Computed values

Task: estimate the LDA result for Fe5Ga [C2/m, #12] (spins ferromagnetic).
Answer: volume 10.8 Å³ per atom

Task: estimate the r2SCAN result for BeAg2SiTe4 [I-42m, #121].
Answer: volume 28.2 Å³ per atom

Task: estimate the HSE06+D3 result for α-CO.
Answer: volume 22.0 Å³ per atom

Q: What does PBEsol give for cubic CsPbCl3?
A: The volume is 35.6 Å³ per atom.
In the lab, CsPbCl3 (Pm-3m) shows a volume of 35.22 Å³/atom (diffraction).

Q: What does r2SCAN give for WRh3 [I4/mmm]?
A: The volume is 14.1 Å³ per atom.
As measured, WRh3 (P63/mmc) has a volume of 14.00 Å³/atom (diffraction).

Q: What does PBEsol give for Fe2InSi [P4/mmm, #123] (no spin)?
A: The volume is 12.5 Å³ per atom.

Q: What does r2SCAN give for Y2TaCo2 [Immm, #71] (+1.5% biaxial strain in the (001) plane)?
A: The volume is 19.5 Å³ per atom.

Q: What does PBEsol give for GeBi2S2Te2 [Pmm2, #25] (at 0.5 GPa)?
A: The volume is 28.9 Å³ per atom.

Q: What does r2SCAN give for Fe6AlSi [P4/mmm]?
A: The volume is 11.8 Å³ per atom.

Task: estimate the HSE06 result for MnPd2 [Cmcm, #63] (remark: not the ground state).
Answer: volume 15.4 Å³ per atom

Q: What does PET-OMat-S (machine-learned potential) give for Au2In3Sb2 [Fmm2] (at 6 GPa)?
A: The volume is 22.2 Å³ per atom.

Q: What does MACE-MPA-0 (machine-learned potential) give for ordered GaSb0.5P0.5As [P3m1, #156]?
A: The volume is 26.4 Å³ per atom.